cubic Ge1 O2 (space group Pa-3) by rigid-ion Morse (force field) → cell volume per atom 9 Å^3/atom; vs observed: Ge1 O2 (P42/mnm): volume 9.21 Å³/atom (diffraction)
orthorhombic Hg4 Mg1 S1 Te4 (space group Imm2), -3% uniaxial strain along [001] by N12 → cell volume per atom 32 Å^3/atom
tetragonal Al1 Ir2 Mo1 (space group P4/mmm) by r2SCAN meta-GGA → cell volume per atom 14 Å^3/atom
D03 Fe3Ge by HISS (remark: doubtful: the run may have ended in a false, metastable or unconverged electronic or spin state) → cell volume per atom 13 Å^3/atom; vs observed: Fe3Ge (P63/mmc): volume 12.21 Å³/atom (diffraction)
monoclinic Al1 Ga3 N1 P3 (space group Pm) by r2SCAN meta-GGA → cell volume per atom 18 Å^3/atom
orthorhombic Ir1 Ni1 Pt2 Ta2 Zn2 (space group C222), +1.6% biaxial strain in the (001) plane by HSE06 hybrid DFT → cell volume per atom 15 Å^3/atom
BaAg2As2 (space group P4/mmm) by PET-MAD-S 1.6 (machine-learned potential) → cell volume per atom 24 Å^3/atom; vs observed: BaAg2As2 (I4/mmm): volume 23.02 Å³/atom (295 K, diffraction)
TlAuI2 (space group C2/m), -0.5% uniaxial strain along [001] by r2SCAN meta-GGA → cell volume per atom 42 Å^3/atom
cubic Ag1 Cl6 Cs1 Fr1 Tl1 (space group F-43m) by r2SCAN meta-GGA → cell volume per atom 30 Å^3/atom
orthorhombic Pd2 V1 (space group Cmcm) by DFT (PBEsol) → cell volume per atom 14 Å^3/atom; vs observed: Pd2 V1 (Immm): volume 14.18 Å³/atom (diffraction)
orthorhombic Cu1 Ru1 Y1 (space group Imma), +2% biaxial strain in the (001) plane by r2SCAN+SOC → cell volume per atom 17 Å^3/atom
orthorhombic In4 Ir1 Rh1 Sr2 (space group Amm2) by HSEsol → cell volume per atom 23 Å^3/atom
orthorhombic Ag1 Br4 Cu2 K1 (space group I222) by HSEsol → cell volume per atom 28 Å^3/atom
trigonal Ga1 S1 Sb1 Se2 (space group P3m1) by HSE06+D3(BJ) → cell volume per atom 22 Å^3/atom
monoclinic As3 P1 S6 (space group P21) by r2SCAN+D3(BJ)-ATM → cell volume per atom 24 Å^3/atom
C-type Lu2Si2O7 by PET-MAD-S 1.6 (machine-learned potential) → cell volume per atom 13 Å^3/atom; vs observed: volume 12.51 Å³/atom (293 K, diffraction)
monoclinic ordered ZnS0.5Se0.5 (space group Cm) by vdW-DF2 → cell volume per atom 24 Å^3/atom
hexagonal Hg1 Sn1 Sr1 (space group P63mc) by HSE06 hybrid DFT → cell volume per atom 29 Å^3/atom
tetragonal As3 Bi1 K1 Rb3 Sr4 (space group I4mm) by Hartree-Fock+SOC → cell volume per atom 46 Å^3/atom
cubic InP (space group F-43m) by r2SCAN meta-GGA → cell volume per atom 26 Å^3/atom; vs observed: volume 25.41 Å³/atom (diffraction)
AgNiP (space group P-6m2) by GAM (remark: doubtful: it relaxed to a cell whose proportions differ from the given one's by over 8%) → cell volume per atom 16 Å^3/atom
monoclinic Al1 Ga1 In3 P5 (space group Cm), at 2 GPa by PET-OMat-S (machine-learned potential) → cell volume per atom 23 Å^3/atom
Cs2RbScF6 (space group Fm-3m) by vdW-DF-cx → cell volume per atom 20 Å^3/atom
monoclinic Ag1 Au1 Ni10 (space group C2/m) by HSE06 hybrid DFT (remark: doubtful: the cell isn't fully relaxed) → cell volume per atom 12 Å^3/atom
tetragonal Ca1 N1 Pd1 (space group P4/mmm) by PET-MAD-S 1.6 (machine-learned potential) → cell volume per atom 16 Å^3/atom
orthorhombic Li1 Si1 Sr2 (space group Amm2) by MACE-MPA-0 (machine-learned potential) (remark: doubtful: it relaxed to a cell whose proportions differ from the given one's by over 8%) → cell volume per atom 32 Å^3/atom
BaBi2Te4 (space group R-3m) by rVV10 → cell volume per atom 38 Å^3/atom
hexagonal Al2 Ni1 (space group P-62m) by HSE03 → cell volume per atom 13 Å^3/atom
cubic Cd1 Se4 Sn3 (space group Pm-3m) by DFT-LDA → cell volume per atom 24 Å^3/atom
cubic O5 Si1 Sr3 (space group P-43m) by DFT (PBEsol) → cell volume per atom 16 Å^3/atom; vs observed: O5 Si1 Sr3 (P4/ncc): volume 14.44 Å³/atom (diffraction)
InBi2AsTa4O16 (space group P1) by r2SCAN meta-GGA → cell volume per atom 13 Å^3/atom
tetragonal Br2 Cs1 F4 Rb1 Te1 (space group I-4m2) by r2SCAN meta-GGA → cell volume per atom 30 Å^3/atom